Calculated properties

r2SCAN+D3(BJ) gives Bi8 Te9 [#166] a calculated bandgap energy of 0.0 eV.
GGA-PBE predicts that Al4 C1 N3 Ti8 [#10] (+1% isotropic strain within the (001) plane) has a calculated bandgap energy of 0.0 eV.
Experiment gives CaF2 (Fm-3m) a band gap of 12.0 eV. PBE+D3(BJ) gives CaF2 [P4/mmm] a calculated bandgap energy of 5.0 eV.
GGA-PBE predicts that ordered PbZr0.5Ti0.5O3 [#25] (-0.5% isotropic strain within the (001) plane) has a calculated bandgap energy of 2.4 eV.
HSE06@PBE predicts that Al1 In1 O3 [#194] (-0.5% isotropic strain within the (0001) plane) has a calculated bandgap energy of 4.0 eV.
In experiments on Si0.5Ge0.5 (alloy, amorphous), the optical gap is 1.43 eV (film, hydrogenated a-Si,Ge:H, about 50 at.% Ge, magnetron sputtered, Tauc plot). GW (G₀W₀@PBE) gives SiGe [I-4m2] a calculated bandgap energy of 0.9 eV.
GW (G₀W₀@PBE) gives cubic CaZrO3 a calculated bandgap energy of 4.8 eV.
GGA-PBEsol predicts that InB2Sb3 [P3m1] has a calculated bandgap energy of 0.0 eV.
As measured, ZrO2 (P42/nmc) has a band gap of 5.8 eV (tetragonal). LDA predicts that tetragonal ZrO2 has a calculated bandgap energy of 4.0 eV.
HSE06@PBE predicts that Hf3 O8 Sn1 [#2] has a calculated bandgap energy of 5.7 eV.
HSE gives Al2 N1 P1 [#160] (-0.5% [1-100] uniaxial strain) a calculated bandgap energy of 0.3 eV.
HSE gives Al2 O2 Se1 [#139] a calculated bandgap energy of 0.0 eV.
GGA-PBEsol gives K1 La1 O6 Ti2 [#121] (+2% axial strain along [001] at fixed cross-section) a calculated bandgap energy of 2.0 eV.
GLLB-SC predicts that cubic K2SnBr6 [Fm-3m] has a calculated bandgap energy of 2.7 eV.
GGA-PBEsol gives As1 F5 In1 O1 [#12] a calculated bandgap energy of 1.3 eV.
PBE+D3(BJ) predicts that VPtS2Se2 [C2/m] (+1% uniaxial strain along [001]) has a calculated bandgap energy of 0.0 eV.
GGA-PBEsol gives As2 In7 P5 [#5] (C2 chemical order, 52% hetero-pairs) a calculated bandgap energy of 0.3 eV.
As measured, Si0.8C0.2 (alloy, amorphous) has a band gap of 2.0 eV (film, plasma-deposited from SiH4 and C2H4). GGA-PBEsol predicts that C1 Si4 [#166] has a calculated bandgap energy of 0.0 eV.
GGA-PBEsol gives ZnCo2S4 [Fd-3m] (+1.2% biaxial strain in the (110) plane) a calculated bandgap energy of 0.5 eV.
HSE06+D3(BJ)-ATM predicts that ordered In0.75Ga0.25N [#160] has a calculated bandgap energy of 0.8 eV.
HSE gives S3 Se3 Sn2 Ti1 [#156] (-1.5% isotropic strain within the (0001) plane) a calculated bandgap energy of 0.7 eV.
r²SCAN gives Ga1 In2 N3 [#156] a calculated bandgap energy of 0.3 eV.
GGA-PBEsol gives Al1 Ga2 In3 N6 [#156] (+3% axial strain along [11-20] at fixed cross-section) (remark: doubtful: the gap is so narrow that the bands may be crossed or inverted) a calculated bandgap energy of 0.1 eV.
HSE03 gives Bi3 Ge1 Sb1 Te7 [#156] (remark: doubtful: the step to a band edge, which was taken from another method's bands, may not hold here) a calculated bandgap energy of 0.5 eV.
HSE06@PBE predicts that ordered Si0.5Ge2.5N4 [#6] has a calculated bandgap energy of 3.6 eV.
HSE gives Fe1 Ru1 Se2 Te2 [#10] (+1.5% biaxial strain in (100), no Poisson relaxation) (remark: doubtful) a calculated bandgap energy of 0.6 eV.
HSE06@PBE predicts that CsKHfF6 [P3m1] (-1.2% biaxial strain in the (0001) plane) has a calculated bandgap energy of 9.6 eV.
HSEsol gives In2GaTlTe6 [P-6m2] a calculated bandgap energy of 0.0 eV.
PBE0@PBE gives ordered AgTa0.5Nb0.5O3 [#123] (in the unit cell of K2TaNbO6) a calculated bandgap energy of 4.1 eV.
r²SCAN gives Al2 Co1 Ni2 Ti1 [#156] (+3% isotropic strain within the (0001) plane) a calculated bandgap energy of 0.0 eV.
GW (G₀W₀@PBE) predicts that NaMgAs [P4/nmm] (-1.5% uniaxial strain along [100], other dimensions held) has a calculated bandgap energy of 1.9 eV.
In experiments on InN (phase not stated), the band gap is 0.7 eV (typical value). LDA predicts that rock-salt InN [Fm-3m] (remark: doubtful: the gap is so narrow that the bands may be crossed or inverted) has a calculated bandgap energy of 0.1 eV.